Formula & Space group & Case & Functional & Volume per atom [Å^3/atom] & measured \\
\hline
Li8GeO6 & R-3, rhombohedral & - & PBEsol & 8 & Li8GeO6 (P63cm): volume = 9.37 Å³/atom (diffraction) \\
MgCdCu2O4 & P4mm, tetragonal & external pressure of 2.5 GPa & r2SCAN+rVV10 & 12 & - \\